formula	symmetry	system	functional	remark	result	experimental value
tellurium disulfide (TeS2)	C2, no. 5	two-dimensional crystal, layer number N = 1	HSE06+BSE	-	lowest direct exciton binding energy 1.234 eV; energy of the first bright exciton 1.919 eV	-
La2OsRhSi4	Pm, no. 6	-	MS1	-	density of electronic states g(E) within roughly 0.4 eV on either side of the Fermi level 0.364 states/eV per atom	-
Sc2TiNi9	P4/mmm	neutral Ni-on-Ti antisite, 48-atom cell	PBEsol	-	density of electronic states g(E) within roughly 0.4 eV on either side of the Fermi level 0.972 states/eV per atom; spin polarisation in the vicinity of the Fermi level -20.51 %; net spin magnetic moment per cell 5.495 Bohr magnetons; max. atomic spin moment m_s 0.763 Bohr magnetons	-
cubic barium disilicide	-	-	MS0	doubtful: it includes the strain energy of another functional's geometry	formation energy from the elements -0.30 eV/atom	BaSi2 (Pnma): formation enthalpy -140 kJ/mol (powder, Knudsen effusion vapour pressures)